First-principles data

In experiments on Ba2SmInTe5 (Cmc21), the volume is 35.76 Å³/atom (153 K, diffraction).
Q: What does r²SCAN+rVV10 give for Ba2SmInTe5 (Cmc21)?
A: The V/N is 36.8 Å³/atom.

Task: estimate the r2SCAN meta-GGA result for SnScBaSe (Cmcm, no. 63).
Answer: V/N 29.6 Å³/atom

Q: What does DFT (PBEsol) give for SnZnAs₂P₁₂ (Pnma, no. 62)?
A: The V/N is 19.8 Å³/atom.

Q: What does r²SCAN+rVV10 give for Ba2TeI3 (P-1)?
A: The V/N is 42.6 Å³/atom.

Task: estimate the r²SCAN+rVV10 result for SnCd₂F₆ (P-31m, no. 162).
Answer: V/N 15.7 Å³/atom

Task: estimate the DFT (PBE) result for In₃Hg₃As₄Se₂ (P-4m2, no. 115).
Answer: V/N 29.9 Å³/atom

In experiments on TaSe2 (P63/mmc), the volume is 21.58 Å³/atom (diffraction).
Task: estimate the r²SCAN+rVV10 result for 1T-TaSe2 (P-3m1).
Answer: V/N 22.1 Å³/atom

Task: estimate the r²SCAN+rVV10 result for InPb₂I₅ (I4/mcm, no. 140).
Answer: V/N 37.0 Å³/atom